Nb6AlSb in Pm-3, No. 200 (ε_[111] = +1%, uniaxial) was studied in SCAN, where its density of states within about 0.2 eV of the Fermi level equals 1.310 states/eV per atom. A freestanding sheet of SrHfTe6 (ε_biax = +4% in plane) was studied in PBEsol (remark: doubtful), where its work function equals 5.3 eV. Within r2SCAN, K2NiF4-type K2CoF4 in I4/mmm is found to have a density of states within about 0.2 eV of the Fermi level of 0.567 states/eV per atom, a spin polarisation near the Fermi level of -100 % and a largest spin moment on one atom of 2.682 μB. Within MACE-MPA-0 (machine-learned potential), β′-AgZn in Pm-3m, No. 221 is found to have a volume of 16 Å³ per atom. Measurements on it find a volume of 15.72 Å³/atom (diffraction). TiMoC in P3m1 was studied in rev-vdW-DF2, where its volume equals 12 Å³ per atom. VPtSi in F-43m, No. 216 (cell parameters taken from TaPtSi) was studied in PBEsol, where its net magnetic moment equals 0.3 μB per atom. GdCoPd12 in Fm-3c, No. 226 was studied in PBE+U, where its calculated gap between filled and empty bands at the mesh's k-points, which can be wider than the band gap (0 if under 0.1 eV) equals 0.00 eV. LaPt3Ga2 in P6/mmm, No. 191 (+3% biaxial (0001) strain at constant perpendicular cell length) was studied in r2SCAN+rVV10, where its density of states within about 0.2 eV of the Fermi level equals 0.367 states/eV per atom, its energy relative to the unstrained cell equals 33.82 meV/atom and its mean in-plane stress, positive in tension equals 9.255 GPa. A freestanding sheet of ordered GeS0.5Se0.5 was studied in LDA, where its electron affinity equals 3.6 eV. PdPb2Zn in Pmm2, No. 25 was studied in MACE-MPA-0 (machine-learned potential), where its formation energy equals -0.1 eV per atom. AlVC2 in P3m1 (+2% biaxial strain in the (0001) plane) was studied in PBEsol, where its lattice constant a equals 3.465 Å, its lattice constant c equals 8.273 Å, its density equals 3.935 g/cm³, its mean distance to the nearest neighbour equals 1.995 Å, its shortest distance from V to its first shell of neighbours equals 1.967 Å and its longest distance from V to its first shell of neighbours equals 2.028 Å. Within PET-OMat-S+D3(BJ) (machine-learned potential), AlB5N5Sb in Cm, No. 8 is found to have a formation energy of -0.8 eV per atom.